DFT results

Formula; Symmetry; System; Functional; Remark; Result; measured
ordered Mg0.4Zn0.6S0.8Se0.2; R3m, rhombohedral; -; DFT-PBEsol; -; "lattice constant a 3.911 Å; lattice constant c 47.95 Å; density 3.544 g/cm³; mean distance to the nearest neighbour 2.354 Å"; -
WMo2VTe8; Pm; +1% biaxial strain in the (001) plane, other dimensions held; DFT-PBE; -; density of states within about 0.4 eV of the Fermi level 0.372 states/eV per atom; -
Sn2F3I; Cmcm, orthorhombic; uniaxial [100] strain of -0.5%; DFT (LDA); doubtful; mean electron mass 0.57 electron masses; -
CaAl2Ge2; P-3m1, trigonal; uniaxial [0001] strain of +0.8%; DFT (LDA); -; volume 20.6 Å³ per atom; unstrained CaAl2Ge2 (P-3m1): volume = 21.68 Å³/atom (293 K, diffraction)
HfNbO4; P-4m2; -; MACE-MPA-0 (machine-learned potential); -; "elastic constant C11 354.8 GPa; elastic constant C12 249.4 GPa; elastic constant C13 90.15 GPa; elastic constant C33 287.3 GPa; elastic constant C44 -53.15 GPa"; -
GeO2; Pccn; +4.5% biaxial strain in the (001) plane; DFT-PBEsol; -; volume 16.9 Å³ per atom; unstrained GeO2 (P42/mnm): volume = 9.22 Å³/atom (diffraction)
MgMn4O8; R-3m, rhombohedral; -; DFT-PBE; -; net moment 0.77 μB per atom; -
ordered ZnS0.5Se0.5; R-3m, rhombohedral; at the lattice parameters of Sn2SSe; DFT-r2SCAN; -; mean Fermi velocity 2.953 10⁵ m/s; -
carbon dioxide; Fd-3m, cubic; -; DFT (LDA); doubtful; energy of formation -0.63 eV per atom; -
InGa2BN4; P3m1, trigonal; under an applied pressure of 12 GPa; GFN1-xTB (tight binding); -; volume 11.1 Å³ per atom; -
ordered CsI0.5Br0.5; Fm-3m, cubic; (001) plane strained biaxially by +1.6%; DFT (LDA); -; static permittivity 8.0; -
TiCoSi; P-62m, hexagonal; (0001) plane strained biaxially by -0.5%; DFT-PBE; -; "lattice constant a 5.993 Å; lattice constant c 3.732 Å; density 5.788 g/cm³; mean distance to the nearest neighbour 2.409 Å; shortest distance from Si to its first shell of neighbours 2.318 Å; longest distance from Si to its first shell of neighbours 2.612 Å"; -